Pb₃GeSn₂ (P3m1, trigonal), at 6 GPa | r²SCAN | atomic volume 32.2 Å^3/atom
wurtzite ZnO (P63mc) | GGA-PBE | atomic volume 12.3 Å^3/atom; vs expt.: volume 11.90 Å³/atom (293 K, diffraction)
Li₂AuAsS₄ (P4̄2m, tetragonal) | DFT-LDA | atomic volume 19.8 Å^3/atom
SnSSe (Cm, monoclinic), -2.4% biaxial strain in the (100) plane | PBE+D3(BJ) | atomic volume 23.5 Å^3/atom